Compound	Space group	Case	measured	Method	Remark	Result
Ti3Ag	Pm-3n	-	-	HISS	-	average DOS within approximately ±0.4 eV of the Fermi level 0.695 states/eV per atom; highest phonon frequency at q = 0 for the cell used in the calculation 310.7 cm-1
NiAuIn2	R3m	at the lattice parameters of NiAuAg2	-	r²SCAN	-	lowest optical phonon frequency at Γ (imaginary shown as negative) 38.97 cm-1
WMoIrCo	Pmmm	-	-	r²SCAN	-	average DOS within approximately ±0.2 eV of the Fermi level 0.502 states/eV per atom; mean carrier speed at the Fermi energy 6.302 10⁵ m/s
PdIn	Pm-3m	-	-	GGA-PBEsol	-	average DOS within approximately ±0.4 eV of the Fermi level 0.341 states/eV per atom
VF3	Pm-3m	-	-	LDA+U	doubtful: the run may have ended in a false, metastable or unconverged electronic or spin state	calculated electronic band gap 0.00 eV
MgCd3S2Se2	R3m	-2% biaxial strain in the (0001) plane	-	PET-OMat-S (machine-learned potential)	without LO-TO splitting	highest-frequency Γ mode without LO–TO splitting 291 cm-1
Ca3LaFe4C4	I4mm	-	-	LDA	-	ΔEf -0.16 eV atom⁻¹
PbO (lead(II) oxide)	Pnma	at 3 gigapascals	PbO (P4/nmm) at ambient pressure: volume 19.65 Å³/atom (30 K, diffraction)	LDA	-	atomic volume 16.5 Å³/atom
Mg5S3Se2	Cm	-2.4% biaxial strain in the (001) plane	-	GGA-PBEsol	-	strain energy Es 5.347 meV/atom; average in-plane normal stress (+ tensile, − compressive) -1.508 GPa
ZnCN2 (zinc cyanamide)	I-4m2	-	-	r²SCAN	-	direction-averaged hole mass mh (harmonic mean) 0.835 m_e
Ga3BN2P2	Pm	-	-	PET-OMat-S (machine-learned potential)	-	atomic volume 13.9 Å³/atom
ZnSnF6	R-3	-	-	DD-r²SCANH	-	calculated electronic band gap 9.67 eV
Ga4TeS3	P3m1	-2.25% biaxial strain in the (0001) plane	-	PET-MAD-S 1.6+D3(BJ) (machine-learned potential)	-	strain energy Es 9.347 meV/atom; average in-plane normal stress (+ tensile, − compressive) -2.973 GPa
SiC (silicon carbide)	P4_2/mnm	+1.6% biaxial strain parallel to (001), zero out-of-plane strain	-	r²SCAN	-	mean distance to the closest neighbouring atom 1.874 Å; minimum first-shell distance around Si 1.874 Å; maximum first-shell bond length around silicon 1.929 Å
MoCoP	P-62m	-	-	LDA	-	average DOS within approximately ±0.2 eV of the Fermi level 0.702 states/eV per atom
NaAgTe	P6_3/mmc	-	-	SevenNet-l3i5 (machine-learned potential)	-	ΔEf -0.53 eV atom⁻¹